compound  symmetry  case  theory  remark  result  experiment
VSeI  P21/m  -  r²SCAN+rVV10  -  maximum local magnetic moment 1.86 Bohr magnetons; magnetic polarization J 0.29 T  -
Ca₄Fe₄O₁₁  Pm, No. 6  -  r2SCAN  -  maximum local magnetic moment 3.67 Bohr magnetons; magnetic polarization J 0.00 T; E(lowest non-FM order) − E(FM) -179.4 meV per magnetic atom  -
CsFeSe2  Ima2  -  r2SCAN  -  net magnetization 0.00 μ_B/atom  -
NaBC₅  Imm2, No. 44  -  r2SCAN  -  net magnetization 0.00 μ_B/atom  -
ZrAuAl  P6̄m2, No. 187  -  r2SCAN  -  net magnetization 0.00 μ_B/atom  -
Ruddlesden-Popper Sr₂FeO₄  -  double counting: following, kelvin: 600  PBEsol+DMFT at 600 K, paramagnetic  -  Eg (DMFT, paramagnetic) 0.0 eV; maximum single-axis long-lived local moment of the paramagnetic phase from DMFT 3.7 Bohr magnetons; maximum instantaneous local moment along a single axis (DMFT) 3.90 Bohr magnetons  -
2H-niobium ditelluride  -  -  r²SCAN+rVV10  -  maximum local magnetic moment 0.59 Bohr magnetons; magnetic polarization J 0.00 T; unsigned degree of spin polarisation at EF 0.0 %; E(lowest non-FM order) − E(FM) -1 meV per magnetic atom  -
Li₂Cr₃SnO₈  R3̄m, No. 166  -  r2SCAN  the magnetic order is undecided  net magnetization 0.00 μ_B/atom  -
InAlSi₂Se₆  P1, No. 1  -  r²SCAN+rVV10  -  volume 25.9 Å³ per atom  -
TaOsZnAl  F4̄3m, No. 216  -  r²SCANh  -  net magnetization 0.00 μ_B/atom  -
LaRuAsO  P4/nmm, No. 129  -  r2SCAN  -  ΔHf -2.10 eV per atom  -
calcium metaborate (CaB₂O₄)  I4̄, No. 82  -  r2SCAN  -  volume 9.4 Å³ per atom  CaB2O4 (Pccn): volume 10.35 Å³/atom (diffraction)
Sm3ZrSb5  P63/mcm  -  PBEsol  -  PBEsol Eg of the non-f bands at the Hubbard-I valence 0.0 eV  -
KVCl3  P63/mmc  -  r²SCAN+rVV10  -  net magnetization 0.00 μ_B/atom  -
In₂AlI₇  P1, No. 1  -  r²SCAN+rVV10  -  volumetric mass density 4.38 g cm⁻³; decomposition energy (negative if stable) 51 meV/atom; atomization energy per atom 2.53 eV per atom  -
Li3V4O8  C2/m  -  r²SCAN+U  -  maximum local magnetic moment 1.47 Bohr magnetons; magnetic polarization J 0.00 T; E(lowest non-FM order) − E(FM) -16 meV per magnetic atom  -
NbS₂Cl₂  C2/m, No. 12  -  HSEsol  -  theoretical minimum direct band gap 2.52 eV; volumetric mass density 3.28 g cm⁻³  density 3.45 g/cm³ (monoclinic, X-ray density)
HfTaMn₄  F4̄3m, No. 216  -  r2SCAN  -  volume 14.4 Å³ per atom  -
PrZn₂  Fd3̄m, No. 227  -  PBE  -  ΔHf -0.31 eV per atom  -
LuPt₂BeSi  P4/nmm, No. 129  -  r2SCAN  -  volume 15.6 Å³ per atom  -
TlLaHf₂S₆  P2₁/m, No. 11  -  r²SCAN+rVV10  -  ΔHf -1.82 eV per atom  -
Ba₁₄Er₅NbO₂₄  R3̄, No. 148  -  HSE06  4f levels left out  theoretical minimum direct band gap 4.52 eV  -
wurtzite manganese monoxide  -  -  PBE0  -  maximum local magnetic moment 4.02 Bohr magnetons; magnetic polarization J 0.00 T; E(lowest non-FM order) − E(FM) -167 meV per magnetic atom  MnO (Fm-3m): ordered moment 4.79 μB (for Mn)
Y2Te3  P-3m1  -  r²SCAN+rVV10  -  theoretical band gap Eg 1.19 eV  -
GeNb₂O₆  Cc, No. 9  -  r2SCAN  -  ΔHf -2.53 eV per atom  -
FeHf(BO₃)₂  R3̄, No. 148  -  PBE  -  volumetric mass density 5.68 g cm⁻³; decomposition energy (negative if stable) 62 meV/atom; atomization energy per atom 6.64 eV per atom  -
Li₂ZnTiO₄  Pmn2₁, No. 31  -  HSE06  -  theoretical minimum direct band gap 6.13 eV  -
Sr₄Fe₃SnO₁₂  R3̄, No. 148  -  r²SCAN+U  -  theoretical band gap Eg 0.00 eV  -
HfTi₇C  P3m1, No. 156  -  r2SCAN  -  net magnetization 0.00 μ_B/atom  -
Y₂Zn₂InH₂  P4bm, No. 100  -  r2SCAN  -  volumetric mass density 6.09 g cm⁻³; atomization energy per atom 3.14 eV per atom; D(EF) 0.265 per eV per atom  -
Li₂Lu₂CdTe₅  P3m1, No. 156  -  HSE06  -  ΔHf -1.25 eV per atom  -
Cs₄NaNi₃O₈  Amm2, No. 38  -  r2SCAN  -  volume 22.8 Å³ per atom  -